Calculated properties

Au₂Pb₃ (P6₃/mmc, no. 194), +1% biaxial strain in the (0001) plane by DFT (r2SCAN) => theoretical band gap 0.00 eV
MgCoAl4O8 (F-43m) by DFT (r2SCAN) => E_form -2.99 eV per atom
C₂₀H₂₀AsF₆O₄S₁₂ (P1̄, no. 2), at 4 GPa by PBEsol+D3(BJ) => density of electronic states g(E) within roughly 0.4 eV on either side of the Fermi level 0.065 states/eV per atom
TaCu (Pm3̄m, no. 221) by DFT (r2SCAN) => E_form 0.20 eV per atom
Zr₂TiCo₃Cu₆ (Fmmm, no. 69), +0.8% biaxial strain in the (001) plane by DFT (PBEsol) => density of electronic states g(E) within roughly 0.4 eV on either side of the Fermi level 0.380 states/eV per atom, strain energy 1.234 meV per atom, mean in-plane normal stress in the tension-positive convention 1.948 GPa
BaLiSi (P6₃/mmc, no. 194), on the lattice of BaZnSi by DFT (r2SCAN) => density of electronic states g(E) within roughly 0.2 eV on either side of the Fermi level 0.826 states/eV per atom
Mg₄ZrAg₅ (P4/mmm, no. 123) by SevenNet-0 (machine-learned potential) => shear modulus (VRH average) 13.09 GPa, polycrystalline Young's modulus (Hill) 36.85 GPa, c11 75.84 GPa, c12 57.67 GPa, c13 65.50 GPa, c33 70.71 GPa
FeSi2 (Cmce), +1.5% biaxial strain in the (100) plane by PBEsol0 => cell volume per atom 12.1 Å^3/atom [measured: unstrained FeSi2 (Cmce): volume 12.54 Å³/atom (diffraction)]
CsMnBr₃ (P6₃/mmc, no. 194) by HISS (remark: not the ground state) => theoretical band gap 4.41 eV
Al6Se3S2 (R-3m) by DFT (PBEsol) (remark: doubtful: it relaxed to a cell whose proportions differ from the given one's by over 8%) => density of electronic states g(E) within roughly 0.4 eV on either side of the Fermi level 0.260 states/eV per atom
FeCo3Cd4 (P4/mmm) by PBEsol+SOC => net spin moment 0.74 Bohr magnetons per atom
hexagonal HfB₂, +2% uniaxial strain along [0001] by DFT (r2SCAN) => density of electronic states g(E) within roughly 0.2 eV on either side of the Fermi level 0.098 states/eV per atom, strain energy 5.062 meV per atom, stress along the uniaxial loading direction (positive for tension) 8.382 GPa